Task: estimate the EAM (force field) result for Mo in Im-3m.
Answer: average volume per atom 15.6 A^3/atom
When it is measured, the volume is 15.59 Å³/atom (diffraction).

Q: What does AM05+SOC give for W2VN3 in P-6m2?
A: The near-Fermi-level density of states (DOS, window half-width ≈ 0.2 eV) is 0.470 states/eV per atom.

Task: estimate the GFN1-xTB (tight binding) result for zincblende aluminium phosphide (uniaxial strain ∥ [001]: +1%).
Answer: average volume per atom 21.6 A^3/atom

Task: estimate the B3LYP result for B4 magnesium selenide.
Answer: theoretical energy gap 4.09 eV
In experiments on MgSe (zinc blende, F-43m), the band gap is 4.05 eV (300 K).